KMgSb (#129), -1.5% biaxial strain in the (001) plane; PET-MAD-S 1.6 (machine-learned potential); atomic volume: 31.1 A^3/atom; vs lab value: unstrained KMgSb (P4/nmm): volume 31.65 Å³/atom (diffraction)
Li16Nb2N8O (#148), +1.6% biaxial strain in the (0001) plane; PBE; strain along the (0001) plane normal: -1.213 %
Hf2TiNb2N5 (#71); PBEsol; longest Ti bond length in the first coordination shell: 2.198 Å
Rb5Cl4I (P4/mmm); PET-MAD-S 1.6 (machine-learned potential); lowest q = 0 optical phonon frequency ν_opt (minus sign if imaginary): -41.51 cm-1
ZrCl4 (zirconium tetrachloride) (#13); PBE+D3(BJ); theoretical band gap: 3.59 eV
IrCuAl2 (P63mc), +2.4% uniaxial strain along [1-100]; optB88-vdW; atomic volume: 15.2 A^3/atom
MgO (R-3m); rigid-ion Morse (force field); atomic volume: 9.6 A^3/atom; vs lab value: MgO (Fm-3m): volume 9.35 Å³/atom (300 K, diffraction)
ordered PdGe0.5Si0.5 (#31), -2% biaxial strain in the (100) plane; vdW-DF-cx; DOS near EF (about ±0.2 eV): 0.225 states/eV per atom